DFT results

At the PBE level, cubic perovskite TiSnO3 shows a volume of 12.3 Å³/atom. Experimentally, Rb2ZrF6 (P-3m1) has a volume of 17.60 Å³/atom (diffraction). According to HSE06, Rb2ZrF6 in P-3m1, #164 has a volume of 18.1 Å³/atom. According to r2SCAN, Mg3In in R-3m, #166 has a volume of 22.2 Å³/atom. At the r2SCAN level, LiMnSnS4 in P4_122, #91 shows a volume of 20.3 Å³/atom. At the r2SCAN+U level, CsCoO2 in Immm shows a volume of 20.5 Å³/atom. According to r2SCAN, KIrBi4 in I4/mcm, #140 has a volume of 31.9 Å³/atom. According to PBE, MnS4 in P1, #1 has a volume of 28.3 Å³/atom. According to r2SCAN, Cs2Ru2O9 in R-3m has a volume of 20.3 Å³/atom.